Calculated properties

PBE run on Ba₂PdO₃, (100) film, thickness ~10 Å, Pb replacing the outermost Ba atoms finished: work function Φ = 4.01 eV
PBEsol run on chalcopyrite CuGaSe₂ (space group No. 122), V_{Se}× center, 32 atoms/cell finished: calculated max. energy gap near EF = 0.412 eV, calculated ε(lowest unoccupied) − ε(highest occupied) = 0.412 eV [measured: undoped CuGaSe2 (I-42d): band gap 1.69 eV (295 K, E0(A) transition)]
vdW-DF-cx run on Li2BiSbO6 (space group R3) (remark: doubtful) finished: harmonic average of the effective mass of holes over crystal directions = 3.128 mₑ
PBE run on Sc3InAl2N6 (space group P3m1), neutral Al vacancy (site 2 of 2), 48-atom cell, from the pure elements (remark: doubtful: it includes the strain energy of another functional's geometry) finished: defect formation energy = 6.90 eV
PBEsol run on (111)-oriented cubic NiSi₂ surface (space group No. 225), d_slab = 9.3 Å finished: ⟨dNN⟩ = 2.306 angstrom, distance between the top and bottom atomic planes of the slab = 7.515 angstrom, min. internuclear distance = 2.295 angstrom
PET-OMAD-S (machine-learned potential) run on tetragonal AgPt (space group No. 123) finished: G_Hill = 56.88 GPa, Hill-averaged Young's modulus = 154.5 GPa, Poisson's ratio from the Hill-averaged bulk and shear moduli = 0.358, longitudinal acoustic velocity (polycrystalline average) = 4.000 km s⁻¹, aggregate shear-wave velocity VS = 1.882 km s⁻¹, θD from the mean sound velocity = 252.0 K
r²SCAN+D3(BJ) run on RbK3Bi8 (space group P-4m2) (remark: doubtful) finished: density of states within about 0.4 eV of the Fermi energy = 0.455 states/eV per atom
PBEsol run on (110)-oriented rock-salt ScBi surface (space group No. 225), d_slab = 8.4 Å finished: work function Φ = 4.06 eV
HSE06@PBE run on Bi2Te3 (space group R-3m), sheet, 3 layers finished: ionization potential = 5.01 eV [measured: Bi2Te3 (R-3m): ionisation energy 5.3 eV (photoemission threshold)]
PBE+D3(BJ) run on stibnite Sb₂S₃, sheet, 3-layer slab finished: energy of cleavage = 0.58 J m⁻²
PBE run on LiMg3Ag4 (space group Im-3m) finished: density of states within about 0.4 eV of the Fermi energy = 0.307 states/eV per atom
MACE-MPA-0 (machine-learned potential) run on Fe2S3 (space group R-3c), neutral Fe vacancy, 30-atom cell, Fe-rich finished: defect formation energy = 1.58 eV
PBE run on Ga4AlP2As3 (space group R3m), (11-20) surface, 5.9 Å film finished: electron affinity (EA) = 4.85 eV
PBEsol run on Li₂VO₂F, (100) film, thickness t ≈ 9 Å (ordered-cell indices), Ni substitution at the outermost V sites finished: net magnetization = 0.16 Bohr magnetons per atom
PBE+D3 run on (101̄1)-oriented trigonal SrAl₂Si₂ surface (space group No. 164), d_slab = 9.8 Å finished: work function Φ = 4.25 eV
revPBE run on (001)-oriented orthorhombic Pd₂Au surface (space group No. 63), d_slab = 5.9 Å finished: work function Φ = 5.03 eV